CaSn₂F₆ (P1̄) / HSE06 / calculated direct band gap: 4.37 eV
hexagonal perovskite Ba₅Nb₄O₁₅ / HSE06 / calculated direct band gap: 4.16 eV; vs experiment: smallest direct gap = 3.9 eV (powder, diffuse reflectance)